First-principles data

[LDA] BaSrCuO3 [Imm2]: a-axis length = 3.606 angstrom, lattice constant b = 3.976 angstrom, unit-cell parameter c = 12.58 angstrom, ρ_calc = 6.197 g cm⁻³, average nearest-neighbor distance = 2.121 angstrom, shortest interatomic contact = 1.874 angstrom
[PET-MAD-S 1.6 (machine-learned potential)] HfSi4Ti [Amm2]: G_Hill = 96.13 GPa, aggregate Young's modulus Y (VRH) = 231.5 GPa
[HSE06@PBE] MoSe4W [Pmmn], 2D sheet, 1-layer: calculated electronic band gap = 2.05 eV; vs experiment: Mo0.5W0.5Se2 (monolayer, P63/mmc): optical gap 1.63 eV (monolayer, 12 K, photoluminescence)
[PBE] L12 Fe3Pt [Pm-3m]: magnetic moment per atom = 2.14 μB/atom; vs experiment: saturation moment per atom 2.15 μB
[PBEsol] LuGaO3 [P3m1], Zr substituting for Lu, under -3.6% of biaxial strain in the (0001) plane (on the ordered crystal's own axes), 14.3% Zr: a-axis length = 3.184 angstrom, unit-cell parameter c = 7.009 angstrom, average distance from the dopant site to its 6 nearest neighbors = 2.094 angstrom, ΔV_atom/V_atom = 3.799 %
[HSE06@PBE] 2H-Se2W, neutral selenium vacancy (V_Se), simulation box of 24 atoms: calculated maximum bandgap in the neighbourhood of the Fermi energy = 1.061 eV, calculated highest occupied to lowest unoccupied eigenvalue gap = 1.061 eV; vs experiment: undoped Se2W (P63/mmc): band gap 1.2 eV (indirect)
[PET-OMat-S (machine-learned potential)] C2NbTa(110) slab [P4/mmm], 4.4 Å thick film: surface energy σ = 1.40 J/m2
[vdW-DF-cx] Al4InSb5(100) slab [Imm2], 4.5 Å thick film (remark: doubtful: it includes the strain energy of another functional's geometry): surface energy σ = 0.60 J/m2
[PBE+D3(BJ)] Br4MgZn [P2/m], 2D sheet, 2L (remark: doubtful): electron effective mass = 0.35 mₑ
[PBE+D3] chalcopyrite As2MgSn(110) slab [I-42d], 6.5 Å thick film: VBM depth below vacuum = 5.08 eV
[HSE06] anatase-type O2Sn(001) slab [I41/amd], 5.2 Å thick film (remark: doubtful: the step to a band edge, which was taken from another method's bands, may not hold here): VBM depth below vacuum = 7.53 eV; vs experiment: O2Sn (rutile, P42/mnm): ionisation energy 8.5 eV
[PBEsol] rock-salt CsCl [Fm-3m], neutral Cl vacancy, 32-atom cell, Cs-rich: E_f = 0.32 eV
[r2SCAN] AlGaSb2(11-20) slab [P3m1], 8.7 Å thick film: calculated minimum direct energy gap = 1.477 eV
[PET-MAD-S 1.6+D3(BJ) (machine-learned potential)] GaInN2 [Cm]: mean atomic volume = 13.3 Å3/atom
[MACE-MPA-0+D3(BJ) (machine-learned potential)] NaAgO [I4/mmm]: mean atomic volume = 17.4 Å3/atom; vs experiment: volume 17.43 Å³/atom (diffraction)
[r2SCAN] Ag2O3SSiZn [Pc]: hole effective mass (harmonic mean over directions) = 2.196 mₑ
[r2SCAN] MoGeSi [C2/m], (110) surface, 12.0 Å film: density of states within about 0.2 eV of the Fermi energy = 0.458 states/eV per atom
[PBE] BaNi2P2 [I4/mmm]: density of states within about 0.2 eV of the Fermi energy = 0.737 states/eV per atom
[PBE] Hf3Si8Ti5 [Pm], aluminum substitutional on silicon (Al_Si) (site 8 of 8), with 12.5% aluminum: density of states within about 0.4 eV of the Fermi energy = 0.394 states/eV per atom
[PBEsol] In2PSb(11-20) slab [R3m], 4.4 Å thick film: conduction band minimum below the vacuum level = 3.65 eV
[PET-OMAD-S (machine-learned potential)] Ru4AsP [P4mm], Ge substituting for As, 1 in 4: substitutional energy = -0.09 eV
[PBEsol] Na3In [I4/mmm]: a-axis length = 4.835 angstrom, unit-cell parameter c = 9.829 angstrom
[LDA] NiZr, thin (001)-oriented layer, thickness ~8 Å, Al replacing the outermost Ni atoms: WF = 4.19 eV
[rev-vdW-DF2] GaInTe2 [Pm], neutral indium vacancy (V_In) (site 3 of 3), simulation box of 24 atoms: density of states within about 0.4 eV of the Fermi energy = 0.358 states/eV per atom
[PBEsol] PtRh(110) slab [P4/mmm], 9.6 Å thick film: WF = 5.49 eV
[LDA] HfSe4Zr [C2/m], 2D sheet, 1-layer: VBM depth below vacuum = 5.73 eV
[r2SCAN] In3Al2P2As3 [Cm], S substituting for As (next to 3 Al and 1 In), 16.7% S: a-axis length = 13.85 angstrom, lattice constant b = 4.121 angstrom, unit-cell parameter c = 10.04 angstrom, average distance from the dopant site to its 4 nearest neighbors = 2.534 angstrom, ΔV_atom/V_atom = -0.016 %
[PBEsol] AlRu3SiY [P-6m2], neutral antisite ruthenium on the aluminum sublattice (Ru_Al), simulation box of 36 atoms: density of states within about 0.4 eV of the Fermi energy = 0.934 states/eV per atom
[RPBE] lautite (AsCuS) [Pnma], (010) facet, 5.6 Å thick film: VBM depth below vacuum = 4.83 eV
[RPBE] CGeSn2(11-20) slab [R3m], 4.0 Å thick film: conduction band minimum below the vacuum level = 3.88 eV
[PET-OMAD-S (machine-learned potential)] CGeSi2 [P3m1], nitrogen substitutional on carbon (N_C) (site 1 of 2), 1 in every 8 substituted: substitutional energy = -0.13 eV
[PBE] ZnCd3Te4 [P-43m]: mean atomic volume = 34.1 Å3/atom